DFT results

Formula & Symmetry & Functional & Remark & Result & observed \\
\hline
CdI2-type titanium dichloride & - & HSEsol & - & spin moment per Ti atom 1.47 μ_B & - \\
Mn5Si3-type Zr5Si3 & P63/mcm & PET-OMATPES (a learned potential that was trained on r2SCAN), at its own relaxed structure and not DFT's & - & E$_f$ -0.9 eV atom⁻¹ & formation enthalpy = -138 kcal/mol, or -0.748 eV/atom (298 K) \\
marokite (CaMn$_2$O$_4$) & - & r2SCAN+U & - & unit-cell parameter a 3.162 Å; unit-cell parameter b 9.994 Å; lattice parameter c 9.696 Å & a = 3.158, b = 9.992, c = 9.674 Å (orthorhombic postspinel, 300 K, Pbcm setting, powder XRD, on the paper's own axes) \\
Heusler Ru2HfSn & Fm-3m & OFR2 & - & theoretical band-gap energy 0.0 eV & - \\
spinel mercury chromium sulfide & - & vdW-DF3-opt2 & the same as without the splitting, since it is a metal in vdW-DF3-opt2 & frequency of the highest optical mode at Γ with LO–TO splitting 369 1/cm & - \\
EuPd2Si2 & I4/mmm & PBE0 & the same as without the splitting, since it is a metal in PBE0 & frequency of the highest optical mode at Γ with LO–TO splitting 380 1/cm & - \\
orthorhombic barium bromide & Pnma & revPBE+D3 & - & mean atomic volume 34 A^3/atom & volume = 33.90 Å³/atom (diffraction) \\
CsHoZnTe$_3$ & Cmcm & PBEsol & - & E$_f$ -1.1 eV atom⁻¹ & - \\